Simulation summary

formula & space group & case & experiment & functional & calculated E$_{gap}$ [eV] \\
\hline
rhombohedral InYCO & R-3m & - & - & DFT-HSE06 & 1.24 \\
cubic MnUBa$_2$S$_6$ & Fm-3m & - & - & HISS & 1.23 \\
orthorhombic PbSrGeSe$_4$ & Ama2 & - & - & DFT-HSE06 & 2.24 \\
trigonal Sn$_6$Cu$_3$Ag$_2$Pd & P3m1 & uniaxially strained by +1% along [0001] & - & DFT-r2SCAN & 0.00 \\
cubic RuMg$_2$H$_6$ & Fm-3m & uniaxially strained by +1% along [111] & - & B1WC & 4.40 \\
tetragonal NiRu$_2$Hf$_3$ & I4/mmm & I4/mmm atomic arrangement with 67% mixed pairs & - & DFT-HSE06 & 0.00 \\
tetragonal GeSe$_2$ (germanium(IV) selenide) & I-42d & biaxially strained by +2.4% in the (001) plane, cell otherwise fixed & unstrained GeSe2 (amorphous): optical gap 2.24 eV (298 K, approximate) & DD-r2SCANH & 3.10 \\
CoGe2 & C2/m & - & CoGe2 (phase not stated): band gap 0 eV (metallic, no gap) & HISS & 0.00 \\
orthorhombic Li$_2$Si$_3$O$_7$ (lithium trisilicate) & Pbcm & uniaxially strained by +1.6% along [100] & - & r2SCAN+rVV10 & 5.89 \\
tetragonal SnCo$_2$Fe & P4/mmm & (001) in-plane biaxial strain of +1.6% & - & optPBE-vdW & 0.00 \\
trigonal PbSrO$_2$ & P-3m1 & lattice fixed to that of BaSrO$_2$ & - & DFT-HSE06 & 1.80 \\
tetragonal CeSi$_2$ (cerium disilicide) & I4$_1$/amd & lattice fixed to that of PuSi$_2$ & unstrained CeSi2 (ThSi2 type, I41/amd): band gap 0 eV (a metal, no gap) & HISS & 0.00 \\
tetragonal Pt$_5$Pd$_4$Fe$_4$ & I4/m & - & - & vdW-DF & 0.00 \\
orthorhombic NiCuNb & Pma2 & - & - & HISS & 0.00 \\
monoclinic MnAg$_2$MgO$_4$ & P2/m & - & - & DFT-PBEsol & 0.29 \\
β-MnNi & - & biaxially strained by +1% in the (001) plane, cell otherwise fixed & unstrained MnNi (L1_0, P4/mmm): band gap 0 eV (a metal, no gap) & DFT-HSE06 & 0.00 \\
Ba2Cu4Sn3Bi & P-4m2 & +2% biaxial strain in the (100) plane & - & DFT-HSE06 & 0.00 \\
orthorhombic CrTlO$_2$Cl$_2$ & Pmm2 & magnetic moments reversed on every other (100) plane & - & PBE0 & 3.53 \\
tetragonal Al$_2$Cu$_2$Co & I4/mmm & - & - & DFT-PBEsol & 0.00 \\
LaCuSe & P4/nmm & - & - & DFT-HSE06 & 0.00 \\
cubic InCoRuZr & F-43m & - & - & AM05 & 0.00 \\
orthorhombic Li$_2$SiO$_3$ (dilithium metasilicate) & Cmc2$_1$ & uniaxially strained by +3.6% along [010] & - & AM05 & 5.01 \\
hexagonal AlN (aluminium nitride) & P6$_3$/mmc & - & AlN (phase not stated): band gap 6.2 eV (298 K, second group's measurement, ±0.1 eV, optical absorption) & HSE06@PBE & 3.01 \\
orthorhombic SiSeS & Pbcm & Pbcm atomic arrangement with 33% mixed pairs & - & HSE06+D3 & 3.50 \\
orthorhombic TiHf$_3$C$_3$N & Amm2 & - & - & AM05 & 0.00 \\
cubic PtRuP & F-43m & - & - & DFT (LDA) & 0.00 \\
orthorhombic PtTbC$_2$ & Amm2 & uniaxially strained by +1% along [100] & - & HSE12s & 0.00 \\
orthorhombic Na$_2$SiSe$_3$ & Cmc2$_1$ & - & - & M08-HX & 5.11 \\
Cd7Se3Te4 & R3m & - & - & mBEEF & 0.70 \\
α-cristobalite germanium(IV) oxide & - & - & GeO2 (amorphous): optical gap 5.63 eV & DD-RSH-CAM & 7.84 \\
brannerite-type zinc metavanadate & - & uniaxially strained by +1% along [001] & unstrained ZnV2O6 (C2/m): band gap 2.09 eV (powder, diffuse reflectance) & HSE12 & 4.14 \\
tetragonal Sn$_3$Sr$_4$O$_{10}$ & I4/mmm & - & - & MN15-L & 3.17 \\